cubic Cd4TeO3 in P-43m, #215
functional: PET-OMat-S (machine-learned potential)
average volume per atom: 20.8 Å3/atom

tetragonal Ga5P4As in I-4m2, #119
functional: r²SCAN
frequency of the lowest Γ-point optical mode (negative values denote imaginary frequencies): 73.53 1/cm
average lattice thermal conductivity at 300 K: 45.51 W m-1 K-1
in-plane (⊥ c) lattice thermal conductivity at 300 K: 51.87 W m-1 K-1
isotopically pure lattice thermal conductivity κ_pure at 300 K, averaged over x, y and z: 47.59 W m-1 K-1

tetragonal Cs2KZrOH5 in I4mm, #107, uniaxial [100] strain of +1%, laterally clamped
functional: PBEsol
remark: without LO-TO splitting
highest Γ-point phonon frequency: 1432 1/cm

ZrPt6Si4 in P-6m2
functional: PBEsol
polycrystalline shear modulus in the Voigt-Reuss-Hill approximation: 49.69 GPa
polycrystalline Young's modulus (Hill): 138.8 GPa
stiffness matrix element C11: 296.3 GPa
stiffness matrix element C12: 202.5 GPa
stiffness matrix element C13: 176.2 GPa
stiffness matrix element C33: 309.4 GPa

trigonal AlSBr in P3m1, #156
functional: HSE06+D3(BJ)
computed energy gap: 4.10 eV

monoclinic LuAgSe2 in P2/m, #10
functional: LAK
remark: doubtful: it includes the strain energy of another functional's geometry
heat of formation: -1.31 eV atom⁻¹

tetragonal Mg4InSn in P4/mmm, #123
functional: r²SCAN
heat of formation: -0.16 eV atom⁻¹

Ge2SeTe in R-3m
functional: PBEsol
remark: doubtful: the gap is so narrow that the bands may be crossed or inverted
computed direct gap E_g,dir: 0.123 eV

tetragonal LiY2AuO2Te2 in P-4m2, #115, uniaxial strain ε = +0.8% along [100]
functional: r²SCAN
frequency of the lowest Γ-point optical mode (negative values denote imaginary frequencies): 29.48 1/cm

orthorhombic Zn5SeTe4 in Imm2, #44
functional: HSE06
computed energy gap: 2.05 eV

orthorhombic In3Al2Sb5 in Imm2, #44
functional: PET-MAD-S 1.6+D3(BJ) (machine-learned potential)
average lattice thermal conductivity at 300 K: 9.929 W m-1 K-1
isotopically pure lattice thermal conductivity κ_pure at 300 K, averaged over x, y and z: 9.973 W m-1 K-1

rhombohedral Hf2TaC2 in R-3m, #166
functional: r²SCAN
out-of-plane (c-axis) ρλ product: 13.15 10⁻¹⁶ Ω m²

orthorhombic HfTi2In in Pmmm, #47
functional: PET-MAD-S 1.6 (machine-learned potential)
heat of formation: -0.12 eV atom⁻¹

zinc blende InP
functional: LDA
average volume per atom: 24.6 Å3/atom
experiment: volume = 25.41 Å³/atom (diffraction)

Ba2InPO6 in Fm-3m, on the lattice of Ba2InSbO6
functional: r²SCAN
frequency of the lowest Γ-point optical mode (negative values denote imaginary frequencies): -245.6 1/cm

monoclinic Sb3ScSe2S2Te2 in Cm, #8
functional: HSE06+D3(BJ)
computed energy gap: 1.17 eV